Crystal	Symmetry	System	experimental value	Theory	Volume per atom [Å³/atom]
EuPd4Bi12	Im-3, #204	-	-	PBE+U	29.6
YTaO4	P-4m2	at 12 GPa	YTaO4 (P2/c) at ambient pressure: volume 12.25 Å³/atom (diffraction)	DFT (PBEsol)	10.6
HfZrN2	R-3m, #166	-2.25% isotropic strain within the (0001) plane	-	PET-OMAD-S (machine-learned potential)	11.3
half-Heusler TiPtGe	F-43m, #216	uniaxial [001] strain of +1.6%	-	DFT (PBE)	18.0